crystal	symmetry	system	experimental value	method	cell volume per atom [Å^3/atom]
KNaAl2Ge2	P4mm	at 6 GPa	-	rev-vdW-DF2	20.8
LaFeSi3 (lanthanum iron silicide)	I4mm	-	-	DFT-r2SCAN	16.9
Y3PBi2	P-3m1	-	-	SevenNet-0 (machine-learned potential)	28.2
NaTbO2 (sodium terbium oxide)	R-3m	-	-	MACE-MPA-0 (machine-learned potential)	14.4
ordered NiSi0.5Ge0.5	Fm-3m	under 4 GPa	-	rev-vdW-DF2	12.1
intermetallic Nb2MoCo6Al3	P4/mmm	-	-	MACE-MPA-0 (machine-learned potential)	12.8
ordered GaSe0.5S0.5	P-3m1	-	-	PET-OMAD-S+D3(BJ) (machine-learned potential)	21.5
hcp Rh	-	-	Rh (Fm-3m): volume 13.75 Å³/atom (diffraction)	DFT-r2SCAN	13.8